Calculated properties

| Crystal | Symmetry | Case | Method | Remark | Result | measured |
|---|---|---|---|---|---|---|
| tetragonal Hf₄CP₄ | I4/mmm, no. 139 | biaxial ε∥ = -2.4%, (001) plane | PET-OMat-S (machine-learned potential) | - | atomic volume 23.2 Å³ per atom | - |
| rhombohedral CePbAl₂O₆ | R32, no. 155 | biaxial ε∥ = -2.4%, (0001) plane | hybrid DFT (HSE06) | - | calculated Eg 1.20 eV | - |
| Pd6GeSi5 | P4mm | - | SevenNet-l3i5 (machine-learned potential) | - | modulus of rigidity (Hill average) 13.45 GPa; VRH Young's modulus 39.02 GPa; Poisson's ratio (Voigt–Reuss–Hill average) 0.451; longitudinal wave speed cL in a polycrystal 4.364 km s⁻¹; vt (polycrystal) 1.308 km s⁻¹; θD from the mean sound velocity 180.0 K | - |
| tetragonal WNi | P4/mmm, no. 123 | biaxial ε∥ = -0.8%, (001) plane | DFT (LDA) | - | lowest optical phonon frequency at Γ (imaginary shown as negative) 172.3 cm⁻¹ | - |
| h-boron nitride | - | [11-20] axis strained uniaxially by -1% | rev-vdW-DF2 | - | atomic volume 8.9 Å³ per atom | unstrained BN (P63/mmc): volume = 9.04 Å³/atom (diffraction) |
| monoclinic BaCaSb₄ | Pm, no. 6 | biaxial ε∥ = -0.8%, (001) plane | DFT (PBE) | - | density of states within about 0.2 eV of the Fermi energy 0.233 states/eV per atom; E(ε) − E(0) 0.764 meV atom⁻¹; average in-plane normal stress (+ tensile, − compressive) -0.465 GPa | - |
| GeScSbTe4 | I-4m2 | +1.5% uniaxial strain along [001], other dimensions held | DFT (PBE) | - | ⟨dNN⟩ 2.987 Å; smallest first-neighbour distance of tellurium 2.951 Å; first-shell Te bond distance (max.) 3.085 Å | - |
| bct tin | I4/mmm, no. 139 | initialized in the I4/mmm phase | GFN1-xTB (tight binding) | - | E − Eβ-Sn -495.3 meV atom⁻¹ | - |
| rhombohedral copper antimony diselenide (CuSbSe₂) | R-3m, no. 166 | - | r²SCAN+SOC | - | density of states within about 0.2 eV of the Fermi energy 0.180 states/eV per atom; average Fermi velocity 5.358 10⁵ m/s | - |
| indium monoselenide (InSe) | - | free-standing 2D crystal, both in-plane lattice constants changed by -0.75% | HSE06@PBE | - | calculated lowest direct band-gap energy E_dir 2.628 eV | - |
| BaGe2V2O8 | P-3m1 | - | DFT (r2SCAN) | - | magnetization M 0.31 μ_B/atom | - |
| monoclinic HZO (HfZrO₄) | P2₁/m, no. 11 | biaxial ε∥ = -0.5%, (010) plane | HSE06@PBE | - | calculated lowest direct band-gap energy E_dir 6.306 eV | - |
| CuInSn2 | P-6m2 | - | DFT (PBEsol) | - | E_form 0.02 eV atom⁻¹ | - |
| monoclinic GeSi₂ | C2/m, no. 12 | [100] axis strained uniaxially by +3.6% | Tersoff (force field) | - | lowest optical phonon frequency at Γ (imaginary shown as negative) 152.3 cm⁻¹ | - |
| monoclinic Na₆Mn₂O₇ | Pc, no. 7 | - | PBE+U | - | maximum atom-resolved spin moment 3.640 μ_B | - |
| SnGe | F-43m | - | GFN1-xTB (tight binding) | - | atomic volume 28.3 Å³ per atom | - |
| rhombohedral TiMoCSi | R3m, no. 160 | - | DFT (PBEsol) | - | atomic volume 12.8 Å³ per atom | - |
| SnSi5 | Imm2 | on the lattice of GeSi5 | DFT (LDA) | - | bulk modulus B0 115 GPa | - |
| tetragonal Li₄NaF₅ | I4/mmm, no. 139 | +2.25% [001]/[100] shear strain | HSE06+D3(BJ) | - | calculated lowest direct band-gap energy E_dir 10.23 eV | - |
| Mg2TiSiO6 | R-3 | R-3 order with 100% unlike pairs | rigid-ion Morse (force field) | - | atomic volume 9.9 Å³ per atom | - |
| LiLaCr2O6 | Pmc21 | - | PBE+U | - | length of lattice vector a 7.589 Å; lattice constant b 5.326 Å; cell length c 5.470 Å | - |
| rhombohedral Mg₆ZnO₇ | R-3m, no. 166 | - | DFT (PBEsol) | - | mh* (harmonic average over directions) 1.601 m0 | - |
| orthorhombic Sb₂V₂P₃Cl₃ | Pmm2, no. 25 | at 0.5 GPa | DFT (PBEsol) | - | length of lattice vector a 3.375 Å; lattice constant b 9.004 Å; cell length c 6.996 Å; theoretical density 4.254 g/cm^3; ⟨dNN⟩ 2.373 Å; smallest first-neighbour distance of antimony 2.638 Å | - |
| cubic InGaO₃ | Pm-3m, no. 221 | - | SevenNet-l3i5 (machine-learned potential) | - | E_form -1.10 eV atom⁻¹ | - |
| triclinic CuIn₂Se₃Br | P1, no. 1 | [100] axis strained uniaxially by +2% | DFT (PBE) | - | length of lattice vector a 5.983 Å; lattice constant b 5.944 Å; cell length c 7.106 Å; theoretical density 4.876 g/cm^3; ⟨dNN⟩ 2.500 Å; smallest first-neighbour distance of bromine 2.745 Å | - |
| niobium diselenide (NbSe₂) | - | free-standing 2D crystal, both in-plane lattice constants changed by +1.5% | DFT (PBE) | - | work function φ 5.59 eV | - |
| hexagonal TaReS₂Se₂ | P-6m2, no. 187 | - | DFT (LDA) | doubtful: it includes the strain energy of another functional's geometry | E_form -0.71 eV atom⁻¹ | - |
| tetragonal CuGaI₄ | I-4, no. 82 | biaxial ε∥ = +1.5%, (001) plane | DFT (PBE) | - | atomic volume 42.7 Å³ per atom | unstrained CuGaI4 (I-4): volume = 35.91 Å³/atom (diffraction) |
| hexagonal TiMoN₂ | P-6m2, no. 187 | - | PET-OMat-S (machine-learned potential) | without LO-TO splitting | highest Γ-point phonon frequency 628 cm⁻¹ | - |
| zinc-blende indium bismuthide | - | - | PBE+D3(BJ) | - | total energy with respect to the P4/nmm structure 89.57 meV atom⁻¹ | - |
| rhombohedral CuZnO₂ | R3m, no. 160 | - | DFT (PBEsol) | - | density of states within about 0.2 eV of the Fermi energy 0.668 states/eV per atom | - |
| hexagonal TaNbC₂ | P-6, no. 174 | same cell size and shape as TaNbN₂ | DFT (r2SCAN) | - | density of states within about 0.4 eV of the Fermi energy 0.522 states/eV per atom | - |